Computed values

When CdHgMgTe<sub>4</sub>Zn (space group Cm) (-2% isotropic strain within the (010) plane) is calculated with HSE06, the calculated band gap is 1.40 eV. When LiRu<sub>2</sub>W (space group Fm-3m) (constrained to the WRu<sub>2</sub>Zn lattice) is calculated with r2SCAN-L, the calculated band gap is 0.00 eV. When 2H-CuAlO2 (space group P63/mmc) (+0.8% biaxial strain in the (10-10) plane) is calculated with WC, the calculated band gap is 1.83 eV. We ran HSE06 on Ca2HfTiSb4 (space group P2/m) and found that its calculated band gap is 0.00 eV. We ran AM05 on Sr2AlAsO6 (space group Fm-3m) (-1% uniaxial strain along [111]) and found that its calculated band gap is 1.52 eV. Experimentally, LiZnP (F-43m) has a band gap of 2.04 eV (direct). We ran revTPSS on LiZnP (lithium zinc phosphide) (space group P6<sub>3</sub>mc) and found that its calculated band gap is 1.29 eV. We ran HSE06 on Pt<sub>5</sub>V (space group P4/mmm) and found that its calculated band gap is 0.00 eV. When Al<sub>3</sub>As<sub>2</sub>N (space group Imm2) is calculated with HISS, the calculated band gap is 0.88 eV. When FeLa<sub>2</sub>O<sub>6</sub>Ti (space group P2<sub>1</sub>/c) is calculated with r2SCAN+rVV10, the calculated band gap is 0.45 eV. Experimentally, YVO4 (I41/amd) has an optical gap of 4.0 eV (approximate absorption edge). When scheelite-type YVO4 (space group I41/a) is calculated with DD-RSH-CAM, the calculated band gap is 5.84 eV. We ran PBEsol on BGaP<sub>2</sub> (space group P3m1) (-3% isotropic strain within the (0001) plane) and found that its calculated band gap is 0.00 eV. We ran DD-RSH-CAM on MgBe2ZnSeS3 (space group Cm) and found that its calculated band gap is 4.21 eV. When RhAuCu4 (space group F-43m) is calculated with HISS, the calculated band gap is 0.00 eV. We ran HSE06 on Fe<sub>3</sub>Nb<sub>2</sub>Sn<sub>2</sub> (space group R3m) and found that its calculated band gap is 1.34 eV. When C<sub>3</sub>Hf<sub>3</sub>Mo<sub>2</sub>Ti (space group P3m1) (constrained to the TiNb<sub>3</sub>Mo<sub>2</sub>C<sub>3</sub> lattice) is calculated with LDA, the calculated band gap is 0.00 eV. We ran HSEsol on HfPtSe3Te (space group P3m1) (+0.75% biaxial strain in the (0001) plane) and found that its calculated band gap is 0.31 eV. We ran PBEsol on Ba2Al3NiGe4 (space group C222) and found that its calculated band gap is 0.00 eV. When AlInS<sub>2</sub>Se<sub>2</sub>Zn (space group C2) is calculated with DD-RSH-CAM, the calculated band gap is 3.23 eV. When MgTiAu2 (space group P63/mmc) (on the lattice of MgScAu2) is calculated with PBEsol, the calculated band gap is 0.00 eV. We ran r2SCAN+SOC on AgPt<sub>4</sub>Sr (space group F-43m) and found that its calculated band gap is 0.00 eV. When hexagonal zirconium monoxide is calculated with HSE03, the calculated band gap is 0.00 eV. We ran WC on LaTe<sub>2</sub> (lanthanum ditelluride) (space group C2/m) and found that its calculated band gap is 0.53 eV. Experimentally, unstrained Cu3AsS4 (Pmn21) has a band gap of 1.24 eV. When Cu3AsS4 (space group P-43m) (+3% biaxial strain in the (111) plane) is calculated with HSE12 (remark: doubtful), the calculated band gap is 0.79 eV. When Al<sub>2</sub>BaSe<sub>2</sub>Te<sub>2</sub> (space group Cccm) (+2% strain applied along the [100] axis) is calculated with r2SCAN, the calculated band gap is 2.48 eV. We ran HSE06 on Ag<sub>5</sub>Al (space group P4/mmm) (uniaxially strained by +1.5% along [100], zero transverse strain) and found that its calculated band gap is 0.00 eV. When C<sub>5</sub>Ta<sub>6</sub> (space group C2/m) (+2% (001) biaxial strain, out-of-plane dimension fixed) is calculated with r2SCAN, the calculated band gap is 0.00 eV. When Ag<sub>2</sub>Mg<sub>2</sub>PdSn (space group Cm) is calculated with BEEF-vdW, the calculated band gap is 0.00 eV. We ran HSE06 on BaCaSe<sub>4</sub>Ti (space group P4/nbm) and found that its calculated band gap is 2.80 eV. When LiZnPO<sub>4</sub> (lithium zinc phosphate) (space group I-4) (+0.5% strain applied along the [100] axis) is calculated with optB88-vdW+U, the calculated band gap is 4.77 eV. We ran AM05 on CuZn<sub>4</sub> (space group I4/mmm) (constrained to the Pt<sub>4</sub>Cu lattice) and found that its calculated band gap is 0.00 eV. We ran HSE06 on IrRhV (space group P6<sub>3</sub>/mmc) and found that its calculated band gap is 0.00 eV. We ran PBEsol on AgBiW2O8 (space group I-4) and found that its calculated band gap is 2.34 eV.